Simulation summary

At the HSE03 level, the (100) surface plane of tetragonal HfTaC<sub>2</sub> [P4/nmm] (t<sub>film</sub> = 9.6 Å) shows a calculated band gap of 0.0 eV.
At the PBEsol level, Ba2Zr3O8 [C2/m] shows a calculated band gap of 3.8 eV.
At the HSEsol level, the (010) surface plane of orthorhombic MgZnSe<sub>2</sub> [Pmc2<sub>1</sub>] (t<sub>film</sub> = 14.2 Å) shows a calculated band gap of 3.0 eV.
At the rVV10 level, a two-dimensional (2D) nanosheet of tetragonal TlCuS [P4/nmm] (1L) shows a calculated band gap of 0.6 eV.
At the BLYP+D3(BJ) level, the (100) surface plane of tetragonal CsMgBi [P4/nmm] (t<sub>film</sub> = 7.5 Å) shows a calculated band gap of 0.5 eV.
At the mBEEF level, the (10-10) surface plane of hexagonal La<sub>2</sub>Zn<sub>3</sub>Al<sub>6</sub> [P-62m] (t<sub>film</sub> = 20.1 Å) shows a calculated band gap of 0.0 eV.
Experiment gives GaTe (C2/m) a band gap of 1.67 eV (nanostructure, 4 layers, room-temperature photoluminescence peak). At the PBE0@PBE level, a sheet of monoclinic GaTe [C2/m] (2 layers) shows a calculated band gap of 2.6 eV.
According to HSE06, the (11-20) surface plane of rhombohedral MnHgSe<sub>2</sub> [R-3m] (t<sub>film</sub> = 10.0 Å) has a calculated band gap of 0.0 eV.